We ran HSE06 on magnesium metatitanate (space group P21/c) and found that its calculated least direct gap is 4.54 eV. As measured, MgTiO3 (geikielite, R-3) has a band gap of 3.7 eV.
We ran HSE06 on Al4CdAs2S4 (space group C222) and found that its calculated least direct gap is 2.55 eV.
When KInS3H3 (space group R-3) is calculated with HSE06, the calculated least direct gap is 3.95 eV and the calculated band gap with spin-orbit coupling is 3.73 eV.
When SrB3O5F (space group P21) is calculated with HSE06, the calculated least direct gap is 9.30 eV and the calculated band gap with spin-orbit coupling is 8.94 eV.
When LaYSiPoO4 (space group Pbcm) is calculated with r²SCAN, the calculated least direct gap is 2.16 eV.
We ran HSE06 on PdBaS2 (space group I41/amd) and found that its calculated least direct gap is 2.20 eV.
When Ag3AuIn2(SO4)6 (space group P-1) is calculated with r2SCANh, the calculated least direct gap is 1.90 eV, the density is 4.52 g/cm³ and the energy above competing phases is 20 meV/atom.
When WPbBa2O6 (space group C2/m) is calculated with HSEsol, the calculated least direct gap is 2.88 eV, the calculated band gap with spin-orbit coupling is 2.50 eV, the density is 8.09 g/cm³ and the energy above competing phases is 69 meV/atom.
When aluminum trifluoride (space group P-1) is calculated with HSE06, the calculated least direct gap is 8.96 eV. When AlF3 (R-3c) is measured, the band gap is 11.0 eV (approximate value).
We ran HSE06 on calcium fluoride (space group Fm-3m) and found that its calculated least direct gap is 9.73 eV. Measurements on it find a smallest direct gap of 12.1 eV (far-UV reflectance).
We ran HSE06 on Pa3TlO8 (space group P-3m1) and found that its calculated least direct gap is 3.56 eV.
We ran HSE06 on HfBaRb2O4 (space group P2/c) and found that its calculated least direct gap is 4.57 eV.
When CaTiN2 (space group I-42d) is calculated with HSE06, the calculated least direct gap is 3.83 eV.
When NaLiCdGeO4 (space group Pc) is calculated with HSE06, the calculated least direct gap is 4.04 eV.
When Be4TeSe3 (space group R3m) is calculated with r2SCAN+rVV10, the calculated least direct gap is 3.21 eV.
When V4Se3S (space group P-6m2) is calculated with HSE06, the calculated least direct gap is 2.77 eV and the calculated band gap with spin-orbit coupling is 2.43 eV.